First-principles data

compound	symmetry	system	observed	method	remark	result
NbIr2Rh	P4/mmm	Mo substituting for Nb, 1 in 8	-	r2SCAN	-	unit-cell parameter a 3.893 Å; lattice parameter c 3.867 Å; ⟨dNN⟩ (dopant site, 12-fold coordination) 2.723 Å; per-atom volume change ΔV/V0 -0.332 %
lithium bromide	F4̄3m, #216	S_{Br}, 1 in 27	-	r2SCAN	-	unit-cell parameter a 5.840 Å; ⟨dNN⟩ (dopant site, 4-fold coordination) 2.470 Å; per-atom volume change ΔV/V0 -0.401 %
ordered Mg₀.₅Zn₀.₅S₀.₆₂₅Te₀.₃₇₅	P3m1, #156	Br_{Te} (site 3 of 3), 1 in 9	-	r2SCAN	-	unit-cell parameter a 4.097 Å; lattice parameter c 27.23 Å; ⟨dNN⟩ (dopant site, 4-fold coordination) 2.800 Å; per-atom volume change ΔV/V0 0.483 %
Ba2Cu4GeSb3	C222	-	-	r2SCAN	-	unit-cell parameter a 6.500 Å; lattice parameter b 6.501 Å; lattice parameter c 10.73 Å
TiTaCo₂	P4/mmm, #123	-	-	r2SCAN	-	unit-cell parameter a 2.829 Å; lattice parameter c 6.619 Å
Ti₂V₂CN₃	R3̄m, #166	P_{N} (next to 6 V), 1 in 12	-	r2SCAN	-	unit-cell parameter a 3.003 Å; lattice parameter c 29.52 Å; ⟨dNN⟩ (dopant site, 6-fold coordination) 2.352 Å; per-atom volume change ΔV/V0 4.582 %
SrMgAg₂Zn	C2, #5	-	-	PBEsol	-	unit-cell parameter a 6.021 Å; lattice parameter b 12.27 Å; lattice parameter c 4.180 Å; ρ 5.862 g/cm3; avg. NN distance rNN 2.785 Å; mean interatomic distance between silver and its 5 nearest neighbouring atoms 2.792 Å
ordered In₀.₆Ga₀.₄As₀.₆Sb₀.₄	F222, #22	-	-	r2SCAN	-	unit-cell parameter a 6.115 Å; lattice parameter b 6.115 Å; lattice parameter c 30.71 Å; ρ 5.508 g/cm3; avg. NN distance rNN 2.615 Å; mean interatomic distance between arsenic and its 4 nearest neighbouring atoms 2.613 Å
CeCuOS	P4/nmm	-	a = 3.923, c = 8.348 Å (diffraction)	PBEsol	-	unit-cell parameter a 3.838 Å; lattice parameter c 8.327 Å
Mg₃CrPt₁₂	P4/mmm, #123	Ca_{Mg} (site 1 of 2), 1 in 6	-	r2SCAN	-	unit-cell parameter a 3.938 Å; lattice parameter c 15.76 Å; ⟨dNN⟩ (dopant site, 12-fold coordination) 2.837 Å; per-atom volume change ΔV/V0 1.418 %
molybdenum mononitride	P6₃/mmc, #194	Ga_{Mo} (site 1 of 2), 1 in 16	-	r2SCAN	-	unit-cell parameter a 2.841 Å; lattice parameter c 11.49 Å; ⟨dNN⟩ (dopant site, 6-fold coordination) 2.295 Å; per-atom volume change ΔV/V0 0.503 %
Hf₃Si₂	P4/mbm, #127	Ni_{Si}, 1 in 12	-	r2SCAN	-	unit-cell parameter a 7.003 Å; lattice parameter c 3.650 Å; ⟨dNN⟩ (dopant site, 9-fold coordination) 2.711 Å; per-atom volume change ΔV/V0 -0.212 %
Rh3Sn4	C2/m	-	-	r2SCAN	-	unit-cell parameter a 12.88 Å; lattice parameter b 4.083 Å; lattice parameter c 5.381 Å; ρ 9.306 g/cm3; avg. NN distance rNN 2.663 Å; β (conventional cell) 98.81 deg
BaMgAgGe₂	I4̄m2, #119	In_{Ge}, 1 in 18	-	r2SCAN	-	unit-cell parameter a 4.591 Å; lattice parameter c 11.33 Å; ⟨dNN⟩ (dopant site, 5-fold coordination) 2.831 Å; per-atom volume change ΔV/V0 1.080 %
MoAl₅	P6₃22, #182	Na_{Al} (site 1 of 3), 1 in 40	-	r2SCAN	-	unit-cell parameter a 4.890 Å; lattice parameter c 8.861 Å; ⟨dNN⟩ (dopant site, 12-fold coordination) 2.833 Å; per-atom volume change ΔV/V0 1.060 %
In2Ga4As3Sb3	P31m	Pb substituting for In, 1 in 6	-	r2SCAN	-	unit-cell parameter a 7.424 Å; lattice parameter c 7.032 Å; ⟨dNN⟩ (dopant site, 4-fold coordination) 2.851 Å; per-atom volume change ΔV/V0 1.156 %
CuMnGaSe₃	P1, #1	-	-	PBEsol	-	unit-cell parameter a 3.982 Å; lattice parameter b 5.649 Å; lattice parameter c 6.885 Å; ρ 5.266 g/cm3; avg. NN distance rNN 2.401 Å; mean interatomic distance between selenium and its 4 nearest neighbouring atoms 2.441 Å
TiV2C2	R-3m	-	-	r2SCAN	-	unit-cell parameter a 2.957 Å; lattice parameter c 20.93 Å; ρ 5.461 g/cm3; avg. NN distance rNN 2.036 Å; minimum interatomic distance 2.005 Å
orthorhombic copper germanate	Pmma, #51	Sb_{Ge}, 12.5% Sb	-	r²SCAN+D3(BJ)	not the ground state	unit-cell parameter a 8.187 Å; lattice parameter b 2.974 Å; lattice parameter c 4.887 Å; ⟨dNN⟩ (dopant site, 4-fold coordination) 1.943 Å; per-atom volume change ΔV/V0 1.384 %
HfTeH₂	R3m, #160	-	-	HSE06	-	unit-cell parameter a 3.577 Å; lattice parameter c 14.87 Å; ρ 9.319 g/cm3; avg. NN distance rNN 2.244 Å; minimum interatomic distance 2.078 Å
ordered AlP₀.₅As₀.₅	P4̄m2, #115	Te_{As}, 12.5% Te	-	r2SCAN	-	unit-cell parameter a 3.965 Å; lattice parameter c 11.14 Å; ⟨dNN⟩ (dopant site, 4-fold coordination) 2.687 Å; per-atom volume change ΔV/V0 1.199 %
CdZn₅SeTe₅	P3m1, #156	I_{Se}, 1 in 4	-	r2SCAN	-	unit-cell parameter a 4.328 Å; lattice parameter c 21.52 Å; ⟨dNN⟩ (dopant site, 4-fold coordination) 3.101 Å; per-atom volume change ΔV/V0 1.528 %
6H-BaFeO₃	-	S_{O} (site 2 of 2), 1 in 18	-	r2SCAN	-	unit-cell parameter a 5.699 Å; lattice parameter c 13.84 Å; ⟨dNN⟩ (dopant site, 2-fold coordination) 2.229 Å; per-atom volume change ΔV/V0 4.237 %
Co₂Al₅	P6₃/mmc, #194	As_{Co} (12-fold site), 1 in 8	-	r2SCAN	-	unit-cell parameter a 7.822 Å; lattice parameter c 7.451 Å; ⟨dNN⟩ (dopant site, 12-fold coordination) 2.872 Å; per-atom volume change ΔV/V0 4.905 %